| Compound | Symmetry | Case | experimental value | Functional | Result |
|---|---|---|---|---|---|
| Hf1 Ru2 Si1 | Fm-3m, No. 225 | - | - | r2SCAN meta-GGA | density 11.69 g/cm³; cohesive energy 6.75 eV/atom |
| HfZrN2IBr | Pm | - | - | HSEsol | energy of formation -1.76 eV per atom |
| V1 W1 | Pm-3m, No. 221 | - | - | GGA-PBEsol | bulk modulus 264 GPa |
| Ag1 Bi1 F4 | Cm, No. 8 | NSP calculation | - | r²SCAN0 | calculated band gap 5.31 eV |
| Gd2 O3 | P2_1/m, No. 11 | - | - | BEEF-vdW | net moment 0.00 μB per atom |
| Sc23MoSe24S24 | P1 | - | - | r2SCAN meta-GGA | volume 21.4 Å³ per atom |
| C1 Ga2 Ta2 | P6_3/mmc, No. 194 | - | - | r2SCAN meta-GGA | energy of formation -0.46 eV per atom |
| In1 Mg1 O2 | R-3m, No. 166 | - | - | r²SCAN+U | bulk modulus 106 GPa |
| Pt2 Ti1 Zn1 | I4/mmm, No. 139 | (112) facet | - | RPBE | adsorption energy of whole H2 in RPBE -0.10 eV |
| Cu1 Ir2 K1 S4 | P-3m1, No. 164 | - | - | HSE06 hybrid DFT | calculated band gap 2.20 eV |
| ThAl4C4 | I4/m | - | - | r2SCAN meta-GGA | volume 12.5 Å³ per atom |
| B17 Si3 Ti10 | Imma, No. 74 | - | - | r2SCAN meta-GGA | net moment 0.00 μB per atom |
| rocksalt LaN | Fm-3m, No. 225 | - | formation enthalpy = -72 kcal/mol, or -1.56 eV/atom (NaCl type) | r2SCAN meta-GGA | energy of formation -1.52 eV per atom |
| O4 Sn2 Zr1 | P2_1/c, No. 14 | - | - | r²SCAN+rVV10 | energy of formation -2.42 eV per atom |
| Ba8MnFe3S16 | Pm | neutral S vacancy | - | r²SCAN+rVV10 | change of the net moment by a vacancy -0.15 μB |
| Ac5 Os1 S4 | C2/m, No. 12 | - | - | r2SCAN meta-GGA | net moment 0.00 μB per atom |
| Rb2Mg2SbAs | P4mm | gap: HSE06, wavelength: 589, thickness: 500 | - | r²SCAN with independent particles and HSE06's gap, at long wavelengths | long-wave refractive index by independent particles 2.61; long-wave birefringence by independent particles 0.068 |
| Ac1 As1 Se4 Sr4 | P2_1/m, No. 11 | neutral selenium monovacancy, Se-rich chemical potentials | - | r²SCAN+rVV10 | defect formation energy 5.23 eV |
| CsSe4S5 | P-1 | - | - | r²SCAN+rVV10 | bulk modulus 11 GPa |
| C21 Sc17 Ta4 Ti4 | P-1, No. 2 | - | - | r2SCAN meta-GGA | volume 13.3 Å³ per atom |
| As3 C5 Ta3 V4 | P3m1, No. 156 | - | - | r2SCAN meta-GGA | density 8.87 g/cm³; energy above competing phases 53 meV/atom; cohesive energy 6.52 eV/atom; states at Fermi level 0.39 per eV per atom |
| alpha-LiAlO2 | - | - | - | a learned potential, harmonic, on a structure that the potential relaxed and DFT didn't | lowest optical phonon at Γ (negative if imaginary) by a learned potential 264 cm⁻¹; highest phonon at Γ without the LO shift by a learned potential 742 cm⁻¹; lowest phonon among the waves that double the cell (negative if imaginary) by a learned potential 113 cm⁻¹; most imaginary phonon (negative, or 0 if there is none) by a learned potential 0 cm⁻¹; top of the phonon spectrum by a learned potential 889 cm⁻¹; mean phonon frequency by a learned potential 468 cm⁻¹ |
| As24 Ga16 Ge3 Zn5 | P2, No. 3 | (001) facet | - | r2SCAN meta-GGA | surface energy 0.69 J/m² |
| ZnGa4As4Te | P-3m1 | (0001) surface | - | r²SCAN+rVV10 | work function 6.08 eV |
| Gd1 S24 Sc23 Te12 | Pmm2, No. 25 | - | - | r²SCAN+rVV10 | calculated band gap 1.05 eV |
| Cd4 Mg1 O5 | I-4, No. 82 | - | - | HSE06 hybrid DFT | calculated band gap 1.63 eV |
| F6 Ti1 Tl2 | P6_3mc, No. 186 | - | - | r2SCAN meta-GGA | net moment 0.00 μB per atom |
| VO2F | P21/c | - | - | r²SCAN+U+rVV10 | shear modulus 29 GPa; Young's modulus 63 GPa |
| Ni1 Pd3 Sc4 | Im-3m, No. 229 | (321) facet, NSP calculation | - | r2SCAN meta-GGA | surface energy 1.43 J/m² |
| Ni3 Y1 Zn9 | C2/m, No. 12 | (021) facet, NSP calculation | - | r2SCAN meta-GGA | surface energy 1.34 J/m² |
| Cs3 Sb1 Se3 | P2_13, No. 198 | - | volume = 42.44 Å³/atom (diffraction) | r²SCAN+rVV10 | volume 42.0 Å³ per atom |
| MgSn2F10·2H2O | P-1 | - | - | r²SCAN+rVV10 | exfoliation energy 21.8 meV/Å² |